Calculated properties

formula	symmetry	system	functional	remark	result	measured
antifluorite dimagnesium germanide	-	at the lattice parameters of Mg<sub>2</sub>Si	r²SCAN	without LO-TO splitting	ω<sub>max</sub>(Γ) 269 cm⁻¹	-
CoFe<sub>5</sub>Pt<sub>4</sub>	Cmmm, orthorhombic	-	r²SCAN	doubtful: it includes the strain energy of another functional's geometry	formation enthalpy -0.25 eV atom⁻¹	-
W3NbAl2N2	P3m1	-	r²SCAN	doubtful: two programs disagree under PBEsol	optical constant k at λ = 589 nm 2.219	-
Co<sub>4</sub>Ga<sub>2</sub>MgTa	P4/mmm, tetragonal	+1.5% [110] uniaxial strain	SevenNet-0 (machine-learned potential)	-	atomic volume 12.8 Å³/atom	-
Co<sub>4</sub>Ga<sub>2</sub>NiRh	R-3m, rhombohedral	-	r²SCAN	-	atomic volume 11.9 Å³/atom	-
Cd<sub>4</sub>MgSr	P4/mmm, tetragonal	-	HISS	-	computed band gap 0.00 eV	-
Mn5Os	Amm2	-	MACE-MPA-0 (machine-learned potential)	-	formation enthalpy -0.05 eV atom⁻¹	-
F<sub>3</sub>NS	Pnma, orthorhombic	2 GPa	r²SCAN	-	electron effective mass m* 0.76 m₀	-
NbPt<sub>4</sub>S<sub>6</sub>Se<sub>4</sub>	P3m1, trigonal	[11-20] axis strained by +2.4%, remaining dimensions unchanged	GGA-PBEsol	-	N(E) within ~0.4 eV of E<sub>F</sub> 0.238 states/eV per atom	-
Mn<sub>3</sub>Sc<sub>2</sub>Ta	P4/mmm, tetragonal	-	MACE-MPA-0 (machine-learned potential)	-	single-crystal elastic constant C44 48.64 GPa; ν<sub>VRH</sub> 0.213; longitudinal acoustic velocity (polycrystalline average) 4.373 km s⁻¹; isotropic aggregate V<sub>S</sub> 2.640 km s⁻¹; Debye temperature derived from elastic moduli 345.8 K	-
Ag<sub>4</sub>Cs<sub>6</sub>KP<sub>4</sub>Rb	Cm, monoclinic	-	HSE	-	computed minimum direct band gap 1.602 eV; m<sub>h</sub>* (harmonic average over directions) 1.381 m₀	-
Pt<sub>2</sub>S<sub>3</sub>Se<sub>3</sub>W	Cm, monoclinic	-	DFT-LDA	-	N(E) within ~0.2 eV of E<sub>F</sub> 0.426 states/eV per atom	-
SrAg2Te2	P-3m1	-	HISS	-	computed minimum direct band gap 2.111 eV; m<sub>h</sub>* (harmonic average over directions) 0.322 m₀	-
HfIn<sub>2</sub>Pt<sub>12</sub>Zr	I4/mmm, tetragonal	-	r²SCAN	-	formation enthalpy -0.82 eV atom⁻¹	-
CoIrRu<sub>4</sub>Si<sub>2</sub>	P-4m2, tetragonal	-	GGA-PBEsol	-	atomic volume 13.0 Å³/atom	-
sigma-phase AlTa<sub>2</sub>	-	under biaxial strain of +3.6% in the (110) plane	N12	-	N(E) within ~0.4 eV of E<sub>F</sub> 0.680 states/eV per atom	-
Pt<sub>5</sub>Yb	Cm, monoclinic	-	GGA-PBEsol	doubtful: the average over energy may be far from the value at the Fermi level itself, and can even change the other way	N(E) within ~0.2 eV of E<sub>F</sub> 3.098 states/eV per atom	-
Ca4Mn3Zn	Pmm2	at 4.5 GPa	GGA-PBEsol	-	computed band gap 0.00 eV	-
CrPt	Pmma, orthorhombic	under biaxial strain of -2% in the (001) plane	GGA-PBEsol	-	net magnetization 0.00 μB per atom	-
ScPb2TaO6	P4/mmm	-	DFT-LDA	-	computed minimum direct band gap 1.964 eV	-
IrAgNi2Al4	R-3m	-	r²SCAN	-	bulk elastic modulus 171 GPa	-
Mo<sub>5</sub>NiPtTi	Pmm2, orthorhombic	at the lattice parameters of TiTa<sub>5</sub>NiPt	HSE	-	computed band gap 0.00 eV	-
MgMo<sub>2</sub>P<sub>4</sub>Zn	P-3m1, trigonal	-	LAK	-	computed band gap 0.00 eV	-
Al<sub>3</sub>Au<sub>2</sub>HfPtZr<sub>2</sub>	Amm2, orthorhombic	under biaxial strain of -4.5% in the (001) plane	r²SCAN	-	R at 589 nm 52.04 %; n(589 nm) 3.549; optical constant k at λ = 589 nm 2.984; n(193 nm) 1.990; optical constant k at λ = 193 nm 2.139	-
GaIn<sub>7</sub>S<sub>4</sub>Se<sub>4</sub>	P3m1, trigonal	+1.5% [0001] uniaxial strain	HSE06+D3	-	atomic volume 28.3 Å³/atom	-
delta-hafnium(III) nitride	-	-	HSE	-	atomic volume 11.6 Å³/atom	volume 11.53 Å³/atom (diffraction)
BIn<sub>2</sub>NP<sub>2</sub>	Cm, monoclinic	-	r²SCAN	-	mean radius of the first coordination shell around the indium site 2.215 Å	-
TaCuAl	Imma	-	MACE-MPA-0 (machine-learned potential)	-	lowest zone-center optical phonon frequency (negative if imaginary) 94.98 cm⁻¹	-
RhSi<sub>2</sub>Zn	P4/nmm, tetragonal	-	GGA-PBEsol	without LO-TO splitting	ω<sub>max</sub>(Γ) 457 cm⁻¹	-
C6H14Cl2N2O2Zn	P-1	-	rVV10	doubtful	m<sub>h</sub>* (harmonic average over directions) 4.964 m₀	-
Fe<sub>4</sub>IrTi	F-43m, cubic	-1.2% [001] uniaxial strain	GGA-PBEsol	-	energy relative to the unstrained structure 1.332 meV/atom; uniaxial stress (+ tensile, − compressive) -2.834 GPa	-
tristrontium aluminate	I4/mmm, tetragonal	+2.4% biaxial (100) strain at constant perpendicular cell length	DFT-LDA	-	electron effective mass m* 0.49 m₀	-